compound	space group	system	measured	method	remark	electron band mass [m_e]
InCu₂ScO₄	P2/m, No. 10	+1% biaxial strain in the (001) plane, other dimensions held	-	GGA-PBE	-	0.66
WMoSSe3	Cm	-2.4% biaxial strain in the (100) plane	-	GFN1-xTB (tight binding)	doubtful	0.66
yttrium orthoaluminate	Imma, No. 74	-	-	GGA-PBEsol	-	0.74
Na2TaNbO6	R3	-1% biaxial strain in the (0001) plane	-	GGA-PBE	-	0.77
Cd4S3Se	P-43m	-1% uniaxial strain along [110]	-	GLLB-SC	-	0.14
Sn4S2SeTe	Pm	-	-	DFT-LDA	-	0.23
AgCsO	I4/mmm, No. 139	-	-	r²SCAN	-	0.49
Al₂Mg₃O₆	R3m, No. 160	+1.6% biaxial strain in the (0001) plane, other dimensions held	-	GGA-PBEsol	-	0.33
HfAl₂BaO₆	R32, No. 155	at 6 GPa	-	GGA-PBEsol	-	0.53
gallium telluride	-	2D sheet	-	PBEsol+D3	-	0.27
Nb₂LiNaO₆	R3, No. 146	-1.6% biaxial strain in the (11-20) plane	-	GGA-PBE	-	1.05
LaHO₂	P2₁/m, No. 11	-4.5% biaxial strain in the (001) plane, other dimensions held	-	GGA-PBEsol	-	0.70
Ga₂B₃N₃P₂	Cm, No. 8	at 10 GPa	-	GGA-PBE	-	0.41
willemite-II silicon nitride	I-43d, No. 220	+3% biaxial strain in the (001) plane	Si3N4 (amorphous): electron mass 0.5 m_e (film, approximate value)	GFN1-xTB (tight binding)	-	0.72
w-BN	P63mc	+1.5% biaxial strain in the (0001) plane, other dimensions held	-	mBJ	-	0.45
ScTlK₂Br₆	Fm-3m, No. 225	-	-	GGA-PBE	-	1.16
alpha-beryllium chloride	Ibam, No. 72	-	-	r2SCAN+D3(BJ)	-	0.62
MgPbS₂	P3m1, No. 156	-	-	rev-vdW-DF2	-	0.49
Na3VAs2Cl2	Fmm2	at 2 GPa	-	SCAN	-	0.98
cubic zirconium dioxide	-	at 6 GPa	-	GGA-PBE	-	0.78
alpha-Ga2O3	R-3c	-2% uniaxial strain along [0001]	Ga2O3 (alpha (corundum, rhombohedral), R-3c): electron mass 0.316 m_e (film, along c, infrared ellipsometry)	GLLB-SC	-	0.28
GeSc₄Te₇	P-3m1, No. 164	+0.8% biaxial strain in the (0001) plane	-	LAK	-	0.69
ScLaSi₂O₇	C2, No. 5	+2.4% biaxial strain in the (010) plane	-	GGA-PBE	-	2.72
GaInS₃	C2/m, No. 12	-1% biaxial strain in the (100) plane	-	GGA-PBE	-	0.13
Sr2HfZrO6	I4/m	+0.8% biaxial strain in the (001) plane	-	GGA-PBEsol	-	0.65
Sn₂BiKO₆	Pmm2, No. 25	-	-	GGA-PBE	-	0.31
tin disulfide	Fd-3m, No. 227	-	-	GGA-PBEsol	-	0.40
ZnLiCsF₄	P4/mmm, No. 123	at 4 GPa	-	GGA-PBEsol	-	0.53
AlBiO₃	R3m, No. 160	-1.5% biaxial strain in the (0001) plane	-	GGA-PBEsol	-	0.29
ZrAl₂BaO₆	I-42m, No. 121	-	-	revTPSS	-	1.91
TiSi₇C₈	P3m1, No. 156	-4.5% biaxial strain in the (0001) plane	-	DFT-LDA	doubtful: the gap is so narrow that the bands may be inverted	1.86
Hg2Ge2N3Cl3	R3	-	-	GGA-PBEsol	-	0.12